Computed values

Q: What does anisotropic Eliashberg theory in r²SCAN give for Y8InSe4 (space group I4/m)?
A: The superconducting temperature by anisotropic Eliashberg theory in r2SCAN, with any correction for spin-orbit coupling is 0.0 K.

Task: estimate the r2SCAN result for Pd$_{5}$InAl$_{2}$(116) surface (space group I4/mmm).
Answer: work function 4.65 eV

Q: What does r²SCAN+rVV10 give for gamma-In$_{2}$Se$_{3}$?
A: The density is 5.35 g/cm³, the energy above competing phases is -21 meV/atom and the cohesive energy is 3.34 eV/atom.
Measurements on In2Se3 (P63/mmc) find a density of 5.67 g/cm³. Measurements on In2Se3 (phase not stated) find a cohesive energy of 3.05 eV per atom (heats of formation).

Task: estimate the r2SCAN result for GaSbO$_{4}$ (space group Cmmm).
Answer: formation energy -1.79 eV per atom

Q: What does DD-RSH-CAM give for Li$_{2}$Si$_{2}$O$_{5}$ (space group Ccc2)?
A: The theoretical excess of the least direct gap over the band gap by DD-RSH-CAM is 0.12 eV.

Q: What does HSE06, on the structure from r²SCANh give for LiNb2O5 (space group Cmcm)?
A: The electronic permittivity in HSE06 is 13.57.

Task: estimate the r2SCAN result for the (11-20) surface of CoAl6Ge2 (space group P-62m) (no spin).
Answer: surface energy 1.04 J/m²

Q: What does Boltzmann equation in r²SCAN+rVV10 give for La2OSe2 (space group P21/c)?
A: The share of the lattice thermal conductivity that is tunnelling between modes at 300 K by the Boltzmann equation in r2SCAN is 8.77 %, the ratio of the best direction's lattice thermal conductivity to the worst's at 300 K by the Boltzmann equation in r2SCAN is 1.38, the lattice thermal conductivity in its worst direction at 300 K by the Boltzmann equation in r2SCAN is 2.10 W/(m K), the mean width of the phonons, as a share of their frequency, at 300 K by the Boltzmann equation in r2SCAN is 1.81 % and the mean lattice thermal conductivity in r2SCAN with dispersion forces at 300 K is 2.57 W/(m K).

Task: estimate the r2SCAN result for PrAsTe (space group Pnma).
Answer: bulk modulus 64 GPa

Task: estimate the r²SCANh result for NdTiTaO$_{6}$ (space group Pna2$_{1}$).
Answer: density 7.10 g/cm³ and energy above competing phases -17 meV/atom

Q: What does r2SCAN give for HgAl$_{2}$S$_{4}$ (space group I$\bar{4}$)?
A: The volume is 22.8 Å³ per atom.
Experimentally, HgAl2S4 (I-4) has a volume of 22.07 Å³/atom (diffraction).

Task: estimate the r²SCAN+rVV10 result for C15 HfW$_{2}$ (space group Fd$\bar{3}$m).
Answer: net magnetic moment 0.00 μB per atom

Task: estimate the r2SCAN result for Sc$_{3}$Cu$_{2}$Ga(10$\bar{1}$0) surface (space group P$\bar{3}$m1).
Answer: surface energy 1.54 J/m²

Task: estimate the r2SCAN result for NiGeF$_{6}$(01$\bar{1}$2) surface (space group R$\bar{3}$).
Answer: ionization potential 8.85 eV

Task: estimate the r2SCAN result for Cs$_{8}$NaAu$_{6}$(0001) surface (space group R$\bar{3}$).
Answer: surface energy 0.10 J/m²

Q: What does Ziman's formula (on r²SCAN's electron-phonon coupling, with PBEsol's spin-orbit correction) give for ordered TiSb$_{0.5}$P$_{0.5}$ (space group P6$_{3}$/mmc)?
A: The rise of the phonon-limited resistivity with temperature at 300 K in r2SCAN, with any correction for spin-orbit coupling is 0.401 % per K.

Task: estimate the r2SCAN result for LaTiTaO$_{6}$ (space group Pna2$_{1}$).
Answer: formation energy -3.48 eV per atom

Q: What does r²SCAN, intrinsic part, bands filled at 300 K give for GaGeBi (space group I4mm)?
A: The spin Hall conductivity in r2SCAN with the spin along its own flow is 386 ħ/e S/cm and the spin Hall conductivity in r2SCAN is 448 ħ/e S/cm.

Task: estimate the LDA result for BaCuSn$_{2}$(110) surface (space group Cmcm).
Answer: work function 3.03 eV

Q: What does r2SCAN give for the (10-10) surface of D019 Co3Pt (space group P63/mmc)?
A: The surface energy is 2.09 J/m².

Task: estimate the isotropic Eliashberg theory in r²SCAN result for CaNi$_{4}$P$_{2}$ (space group P4$_{2}$/mnm).
Answer: superconducting temperature by isotropic Eliashberg theory 0.0 K

Task: estimate the r²SCAN+U result for Sr4Cu2O7 (space group Cmmm).
Answer: net magnetic moment 0.00 μB per atom

Q: What does HSE06 give for LiBaYTe3 (space group Cmcm)?
A: The theoretical least direct gap is 1.80 eV.

Q: What does r2SCAN give for ordered Mg$_{0.5}$Zn$_{0.5}$Ga (space group Pnma)?
A: The formation energy is -0.09 eV per atom.